Q: What does PBE+D3(BJ) give for substitutional In on the Ge site (next to 6 Se) in GeSSe in P3̄m1 (7.14% In)?
A: The DOS within ~0.4 eV of EF is 0.238 states/eV per atom.

Measurements on HfNi2 (Fd-3m) find a volume of 13.72 Å³/atom (diffraction).
Q: What does DFT (r2SCAN) give for cubic Laves phase HfNi₂?
A: The volume per atom is 13.4 Å³ per atom.

Q: What does DFT-PBE give for the Fe-Co-Pt compound Fe₂CoPt in Immm?
A: The net spin moment is 1.95 μB/atom.

Task: estimate the DFT-PBEsol result for an ultrathin sheet of B₃PN₂ (remark: doubtful: the cell and its end members may not have kept one structure).
Answer: enthalpy of mixing from the two-dimensional end members BN and BP of the same structure type 265.3 meV per atom